Computed values

compound & space group & method & volume [Å³/atom] & experiment \\
\hline
Sc$_{2}$Mg$_{3}$Ag$_{2}$ & C2/m, no. 12 & r²SCAN & 21.6 & - \\
Bi2O3 & Fdd2 & r²SCAN & 17.7 & Bi2O3 (P-421c): volume = 16.88 Å³/atom (diffraction) \\
Na$_{2}$InTiS$_{4}$ & P2/m, no. 10 & r²SCAN & 20.0 & - \\
Cs$_{2}$RbTlF$_{6}$ & Fm$\bar{3}$m, no. 225 & r²SCAN & 22.2 & - \\
VCr$_{2}$Ga & Ama2, no. 40 & r²SCAN & 14.1 & - \\
AgMnRhCl6 & P-31c & r2SCAN+U & 22.4 & - \\
Sr$_{2}$MnMoO$_{6}$ & I4/m, no. 87 & r2SCAN+U & 12.8 & Sr2MnMoO6 (P21/c): volume = 12.81 Å³/atom (diffraction) \\
ordered La$_{2}$Ga$_{0.5}$Al$_{0.5}$ & C2/m, no. 12 & r²SCAN & 29.6 & - \\
CaRh$_{3}$ZnSi & P$\bar{6}$m2, no. 187 & r²SCAN & 16.6 & - \\
C12H11Br2HgN3O2 & P-1 & r2SCAN+rVV10 & 11.5 & - \\
Ac$_{2}$(CN$_{2}$)S$_{2}$ & C2/m, no. 12 & r²SCAN & 22.3 & - \\
Ba$_{2}$CaPo$_{3}$ & P$\bar{3}$m1, no. 164 & r2SCAN+rVV10 & 41.7 & - \\
Ti2PtGa2 & P4/mbm & r²SCAN & 15.8 & - \\
Na$_{2}$InVCl$_{6}$ & P1, no. 1 & r2SCAN+U+rVV10 & 25.2 & - \\
Na$_{8}$P$_{2}$S & C2/m, no. 12 & r²SCAN & 22.6 & - \\
LiIn$_{2}$AsSe$_{2}$ & I$\bar{4}$m2, no. 119 & r2SCAN+rVV10 & 26.5 & - \\
HgGaSeBr & P3m1, no. 156 & r2SCAN+rVV10 & 28.7 & - \\
Sc$_{3}$S$_{2}$ & R$\bar{3}$c, no. 167 & r²SCAN & 19.9 & - \\
Y2MnRh4Ge3 & P-4m2 & r²SCAN & 17.5 & - \\
NH$_{4}$PO$_{2}$F$_{2}$ & Pnma, no. 62 & r2SCAN+rVV10 & 9.6 & - \\
Zr$_{3}$Sn$_{2}$ & P4/mbm, no. 127 & r²SCAN & 22.8 & - \\
VP$_{4}$O$_{12}$ & C2/c, no. 15 & r2SCAN+U & 12.8 & - \\
C$_{6}$H$_{4}$HgN$_{4}$S$_{2}$ & C2/c, no. 15 & r2SCAN+rVV10 & 13.2 & volume = 13.80 Å³/atom (100 K, diffraction) \\
K$_{2}$CdTl$_{3}$ & Cm, no. 8 & r²SCAN & 33.6 & - \\